Simulation summary

## MoN (space group P63/mmc), (11-20) surface, 4.2 Å film
PET-OMat-S (machine-learned potential) results
γ$_{surf}$: 2.1 J m-2

## triclinic Pd4TeSeS6 (space group P1)
PET-MAD-S 1.6 (machine-learned potential) results
E$_{form}$: -0.3 eV atom⁻¹

## SnBi (space group Imm2), neutral Bi vacancy, under +2.4% of biaxial strain in the (100) plane, 32-atom cell
r²SCAN results
DOS near E$_{F}$ (about ±0.4 eV): 0.504 states/eV per atom

## SnGe (space group R-3m), (0001) surface, 7.1 Å film, hydrogen-capped
PBEsol results
EA: 4.5 eV

## GeBi$_{2}$Te$_{4}$, Ti substituting for Bi (site 2 of 2) in a sheet, site fraction 1/8
r²SCAN results
remark: doubtful
VBM depth below vacuum: 4.7 eV

## cubic Na$_{3}$Bi, Te substituting for Bi, site fraction 1/8
PBEsol results
a-axis length: 7.621 Å
average distance from the dopant site to its 8 nearest neighbors: 3.294 Å
per-atom volume change ΔV/V$_{0}$: 0.866 %

## trigonal W$_{3}$MoSe$_{6}$Te$_{2}$ (space group P3m1, trigonal), Sb substituting for Te (site 2 of 2), site fraction 1/8
MACE-MPA-0+D3(BJ) (machine-learned potential) results
substitution energy E$_{sub}$: 0.1 eV

## hexagonal MoSiC$_{2}$ (space group P6$_{3}$mc, hexagonal), neutral interstitial Cu atom, 32-atom host supercell, chemical potentials taken from the elemental phases
MACE-MPA-0 (machine-learned potential) results
E$_{form}$: 1.4 eV

## RuCoSi$_{2}$, slab model of the (001) surface, roughly 9 angstroms thick
PBE results
electron work function: 4.5 eV

## GeSb2Te4, sheet
r²SCAN results
remark: doubtful
EA: 4.8 eV

## cubic Ba$_{2}$ZrTiO$_{6}$ (space group Fm-3m, cubic), Hf substituting for Ti, site fraction 1/4
r²SCAN0 results
computed maximum gap around the Fermi energy: 5.040 eV
computed energy separation between the highest filled and lowest empty states: 5.040 eV
observed: undoped Ba2ZrTiO6 (alloy, Pm-3m): band gap 3.3 eV (diffuse reflectance)

## hexagonal CrSi$_{2}$ (space group P6$_{4}$22, hexagonal), neutral Si-on-Cr antisite, 27-atom supercell, Cr-rich conditions
LAK results
remark: doubtful: it includes the strain energy of another functional's geometry
E$_{form}$: 4.9 eV